{"compound": "1T-Li₂NiO₂", "method": "r²SCANh", "volume [Å³/atom]": 8.2, "experiment": "Li2NiO2 (Immm): volume = 9.39 Å³/atom (diffraction)"}
{"compound": "ordered Cd₀.₆Zn₀.₄Te₀.₂Se₀.₈", "space_group": "Imm2", "method": "HSE06", "computed least direct gap [eV]": 1.26}
{"compound": "Sr₃Ag₂Ge₃", "space_group": "Cmcm", "method": "r²SCAN", "volume [Å³/atom]": 26.3}
{"compound": "TiSi₂O₆", "space_group": "C2/c", "system": "(101̄) facet", "method": "r²SCAN+rVV10", "surface energy [J/m2]": 1.19}